Simulation summary

* In4Sb3As (P-43m): PBEsol (remark: doubtful: it includes the strain energy of another functional's geometry) alloy formation enthalpy from the F-43m parent compounds InSb and InAs 14.87 meV/atom
* InGaAlP3 (indium gallium aluminum phosphide) (P3m1), magnesium-on-indium substitution, under +1% of biaxial strain in the (0001) plane (on the ordered crystal's own axes), 1 in 4: r2SCAN0 calculated E_gap (HOMO-LUMO) 0.000 eV
* LiCrSSe (R3m), (11-20) surface, 7.2 Å film: AM05 (remark: doubtful: it includes the strain energy of another functional's geometry) surface energy per unit area 0.8 J m-2
* bcc Fe (Im-3m): PBEsol DOS within ~0.4 eV of EF 0.926 states/eV per atom, spin polarisation in the vicinity of the Fermi level 35.50 %, max. atomic spin moment ms 2.126 μB [experimental value: ordered moment 2.2 μB (bcc, for Fe, 0 K, neutron diffraction)]
* (001) tetragonal tungsten silicide surface, 11.7 Å film: revPBE DOS within ~0.2 eV of EF 0.483 states/eV per atom
* K3NaSe2O6 (P-3): PBEsol ΘD (elastic) 271.1 K
* indium gallium zinc oxide (InGaZnO4) (R3m), (11-20) slab, 5.0 Å film: HSE06@PBE calculated direct band gap 2.690 eV [experimental value: bulk InGaZnO4 (R-3m): band gap 3.5 eV (single crystal)]
* ordered W0.75Mo0.25SeTe (P3m1), neutral selenium vacancy (site 4 of 4), 36-atom cell, from the pure elements: optB88-vdW (remark: doubtful: it includes the strain energy of another functional's geometry) E_f 3.4 eV
* Hf3Ti2N5 (C2/m): PBE (remark: without LO-TO splitting) maximum zone-center phonon frequency (no LO-TO splitting) 567 1/cm
* bismuth ruthenium oxide (Bi2Ru2O7) (I4_1/amd): r²SCAN unit-cell edge length a 7.279 Å, lattice constant c 10.29 Å
* In3AlGaAs5 (Cm), (010) surface, 4.2 Å film: PBE0@PBE E_vac − E_VBM 5.9 eV
* HgSiN2 (R3m): PBE (remark: doubtful: the average over energy may be far from the value at the Fermi level itself, and can even change the other way) DOS within ~0.4 eV of EF 0.095 states/eV per atom
* HfSnS4 (hafnium tin sulfide) (Imma), (110) slab, 10.2 Å film: PBEsol average nearest-neighbour interatomic distance 2.444 Å, height difference between the highest and lowest nuclei in the film 8.578 Å, shortest nearest-neighbor distance 2.392 Å
* WTiTe2Se2, sheet: PBE DOS within ~0.4 eV of EF 0.636 states/eV per atom, alloy formation energy referenced to the corresponding WTiTe4 and WTiSe4 sheets -5.639 meV/atom
* ordered In0.5Ga0.5Se (R3m), ultrathin sheet, 3 layers: r2SCAN+D4 (remark: doubtful) electron affinity 4.8 eV
* (110) chalcopyrite AGS surface (I-42d), 8.0 Å film: rev-vdW-DF2 electron affinity 4.5 eV
* ordered Ge1.5Si1.5C (R3m): LDA DOS within ~0.4 eV of EF 0.141 states/eV per atom
* gamma-indium(II) selenide (R3m), ultrathin sheet, 3 layers: HSE06@PBE electron affinity 4.5 eV [experimental value: InSe (layered, R3m): electron affinity 4.45 eV (few layers)]
* rock-salt gadolinium mononitride: HSE06+D3(BJ) max. atomic spin moment ms 6.874 μB [experimental value: GdN (Fm-3m): ordered moment 7 μB (film, 79.4 nm, for Gd, SQUID saturation magnetisation)]
* ordered Ga0.5Al0.5N (P3m1), neutral aluminum vacancy, 36-atom cell: PBE total spin magnetic moment of the cell 3 μB, max. atomic spin moment ms 0.450 μB
* CsKF2 (P4/mmm), (110) surface, 8.8 Å film: PBE E_vac − E_VBM 5.2 eV
* AuCuSn8 (C222): PBE unit-cell edge length a 6.653 Å, lattice parameter b 11.72 Å, lattice constant c 6.532 Å, volumetric mass density 7.889 g/cm3, average nearest-neighbour interatomic distance 2.822 Å, shortest nearest-neighbor distance 2.804 Å
* chalcopyrite cadmium tin diphosphide: PBE ω_max(Γ) of the simulation cell 326.5 1/cm
* Pb-Ti compound PbTi3 (P6_3/mmc), (0001) slab, 9.4 Å film: EAM (force field) surface energy per unit area 0.9 J m-2
* K6NbSbSe8 (R3): PET-OMat-S (machine-learned potential) V/N 34 Å³/atom
* WMo3Te8 (Imm2), neutral Te vacancy (site 2 of 4), 24-atom cell: rVV10 mean radial displacement of the defect's first coordination shell (positive outward) -0.087 Å, maximum host-atom displacement 0.104 Å
* Ge3Si3N8 (Pm), Ga substituting for Si (site 2 of 3), 1 in 6: HSE06 (remark: doubtful) total spin magnetic moment of the cell 1 μB
* ZrSSe (P3m1), sheet, 3 layers: rSCAN calculated direct band gap 1.437 eV
* L12 AgPt3 (Pm-3m), (111) surface, 9.1 Å film: PBE DOS within ~0.2 eV of EF 0.847 states/eV per atom
* ordered Ge0.5Si0.5O2 (Cmmm), boron-on-silicon substitution, 1 in 4: LDA (remark: doubtful: it includes the strain energy of another functional's geometry) substitution energy E_sub 5.2 eV
* In2GaTe3 (indium gallium telluride) (P-3m1), neutral indium vacancy, 24-atom cell: PBE DOS within ~0.4 eV of EF 0.351 states/eV per atom
* CaIrS3 (calcium iridium sulfide) (Cmcm): r²SCAN calculated band gap 0.0 eV